Simulation summary

HfVSe₄ (No. 12) by DFT-PBEsol (remark: doubtful: it includes the strain energy of another functional's geometry) => formation enthalpy -1.0 eV per atom
chalcopyrite ZnSiAs₂ by DFT-PBEsol => formation enthalpy -0.1 eV per atom [observed: formation enthalpy -92.9 kJ/mol]
K₂GeF₆ (No. 164) by DFT-PBEsol => formation enthalpy -2.8 eV per atom [observed: formation enthalpy -2603 kJ/mol (at 298 K, by solution calorimetry)]
BaCaCu₄O₄ (No. 119) by TPSS (remark: doubtful: it includes the strain energy of another functional's geometry) => formation enthalpy -1.3 eV per atom
CdGePAs (R3m) by SevenNet-l3i5 (machine-learned potential) => formation enthalpy 0.0 eV per atom
In₂BrI (No. 12) by DFT-PBE (remark: doubtful: it includes the strain energy of another functional's geometry) => formation enthalpy -0.6 eV per atom
Ba₂HfPbO₆ (No. 123) by DFT-PBEsol => formation enthalpy -2.6 eV per atom
CsSrICl2 (P4mm) by DFT-PBE => formation enthalpy -2.2 eV per atom